RhNiCu6 (space group P4/mmm, no. 123), Ag at the Cu position (next to 8 Cu and 4 Rh), substituted fraction x = 1/24; HSE06; DOS near E_F (about ±0.4 eV): 0.402 states/eV per atom
HfZr2N (space group R-3m, no. 166), O at the N position, substituted fraction x = 1/7; N12; DOS near E_F (about ±0.4 eV): 0.931 states/eV per atom
NbWSi2C4 (space group P3m1), N substituting for C (next to 1 Si and 3 W), 1 in 16; r²SCAN; DOS near E_F (about ±0.4 eV): 0.304 states/eV per atom
Pt2Pd3Cu (space group P4/mmm); PBEsol; DOS near E_F (about ±0.4 eV): 1.342 states/eV per atom; shear modulus (VRH average): 67.89 GPa; E_Hill: 185.1 GPa; elastic stiffness constant C11: 340.9 GPa; elastic stiffness constant C12: 144.4 GPa; elastic stiffness constant C13: 199.1 GPa
C54-titanium disilicide, Pb at the Ti position, substituted fraction x = 1/12; HLE17; DOS near E_F (about ±0.4 eV): 0.431 states/eV per atom
cubic dititanium carbide, Y at the Ti position, 3.12% Y-doped; HSE06; DOS near E_F (about ±0.4 eV): 0.359 states/eV per atom
Fe12GaSn (space group P2/m, no. 10); vdW-DF2; DOS near E_F (about ±0.4 eV): 0.937 states/eV per atom; spin polarization near E_F: -1.50 %; largest single-site spin moment (m_max): 2.351 Bohr magnetons
TaMn4Rh (space group F-43m, no. 216); TM (remark: doubtful: the average over energy may be far from the value at the Fermi level itself, and can even change the other way); DOS near E_F (about ±0.4 eV): 1.309 states/eV per atom
Pd2Au (space group I4/mmm, no. 139); r2SCAN+SOC; DOS near E_F (about ±0.4 eV): 1.139 states/eV per atom
Hf3TaS7Se (space group P3m1); optB88-vdW (remark: doubtful); DOS near E_F (about ±0.4 eV): 0.222 states/eV per atom
Ca3Ag8Ga (space group Cm, no. 8), neutral vacant Ca site (next to 12 Ag, 3 Ca and 1 Ga), supercell of 36 atoms; HSE06; DOS near E_F (about ±0.4 eV): 0.350 states/eV per atom
Ca2LaCu4Si4 (space group Immm, no. 71); HSE06; DOS near E_F (about ±0.4 eV): 0.347 states/eV per atom
TaNb2Mo3Co15Pt3 (space group P1, no. 1); r²SCAN; DOS near E_F (about ±0.4 eV): 0.644 states/eV per atom; spin polarization near E_F: -10.92 %; largest single-site spin moment (m_max): 1.187 Bohr magnetons
CoPd (space group P-6m2, no. 187); LDA; DOS near E_F (about ±0.4 eV): 1.155 states/eV per atom; spin polarization near E_F: -55.43 %; largest single-site spin moment (m_max): 1.944 Bohr magnetons; vs experiment: CoPd (alloy, Fm-3m): ordered moment = 2 μB (for Co, neutron diffuse scattering)
CaCu4In (space group F-43m), Zr substituting for Ca, 1 in 4; TM; DOS near E_F (about ±0.4 eV): 0.360 states/eV per atom
rhombohedral antimony (space group R-3m, no. 166), Ni substitutional, substituted fraction x = 1/32; r²SCAN; DOS near E_F (about ±0.4 eV): 0.311 states/eV per atom
BaSrZn2SiSn (space group P3m1, no. 156); PBEsol; DOS near E_F (about ±0.4 eV): 0.328 states/eV per atom
PdCuZn2 (space group P4/mmm, no. 123), Pt at the Pd position, substituted fraction x = 1/8; r²SCAN; DOS near E_F (about ±0.4 eV): 0.307 states/eV per atom
Ca3WN3 (space group P63/m); r²SCAN; DOS near E_F (about ±0.4 eV): 0.375 states/eV per atom; shear modulus (VRH average): 33.47 GPa; E_Hill: 85.28 GPa; elastic stiffness constant C11: 88.43 GPa; elastic stiffness constant C12: 42.25 GPa; elastic stiffness constant C13: 44.74 GPa
Ni7Li3Cu2 (space group Pmm2, no. 25); WC; DOS near E_F (about ±0.4 eV): 1.014 states/eV per atom; spin polarization near E_F: -36.36 %; largest single-site spin moment (m_max): 0.442 Bohr magnetons
Hf3TaNi2 (space group Fmm2, no. 42), neutral Hf-on-Ni antisite, supercell of 36 atoms; PBEsol; DOS near E_F (about ±0.4 eV): 1.004 states/eV per atom
PtCu2Al (space group I-4m2, no. 119), neutral Cu-on-Pt antisite, supercell of 32 atoms; PBEsol; DOS near E_F (about ±0.4 eV): 0.350 states/eV per atom
Rh8Al (space group I4/mmm, no. 139), neutral vacant Rh site (next to 1 Al and 11 Rh), supercell of 27 atoms; r²SCAN; DOS near E_F (about ±0.4 eV): 1.373 states/eV per atom
FeCoNiGa (space group I-4m2), neutral Ni-on-Ga antisite, 32-atom cell; PBEsol; DOS near E_F (about ±0.4 eV): 0.707 states/eV per atom; spin polarization near E_F: -41.52 %; total magnetic moment per cell: 32.99 Bohr magnetons; largest single-site spin moment (m_max): 2.709 Bohr magnetons
Hf4InN (space group P2/m, no. 10), Sn at the Hf position (site 3 of 5), 6.25% Sn-doped; PBEsol (remark: doubtful: the average over energy may be far from the value at the Fermi level itself, and can even change the other way); DOS near E_F (about ±0.4 eV): 0.603 states/eV per atom
YNbSn (space group P4/nmm, no. 129); LDA; DOS near E_F (about ±0.4 eV): 0.843 states/eV per atom
LaNi4Zn2 (space group I4/mmm, no. 139), neutral vacant La site, supercell of 28 atoms; HISS; DOS near E_F (about ±0.4 eV): 0.381 states/eV per atom
Sr2AgZn4Ga3 (space group P-4m2, no. 115), neutral Zn self-interstitial, supercell of 30 atoms; HSE06; DOS near E_F (about ±0.4 eV): 0.348 states/eV per atom
nickel nitride (space group P6_322, no. 182), P at the N position, 25% P-doped; HSE06; DOS near E_F (about ±0.4 eV): 0.351 states/eV per atom
Nb4N5 (space group I4/m), P substituting for N (4-fold site), 20% P; r2SCAN+SOC; DOS near E_F (about ±0.4 eV): 0.434 states/eV per atom
Ca3Ni2Zn2Sb4 (space group P-3m1, no. 164), Al at the Zn position, substituted fraction x = 1/6; HSE06; DOS near E_F (about ±0.4 eV): 0.359 states/eV per atom
β-molybdenum digermanide, Mn at the Ge position, 5.56% Mn-doped; HSEsol; DOS near E_F (about ±0.4 eV): 0.211 states/eV per atom; spin polarization near E_F: 38.61 %; total magnetic moment per cell: 3.54 Bohr magnetons; largest single-site spin moment (m_max): 4.186 Bohr magnetons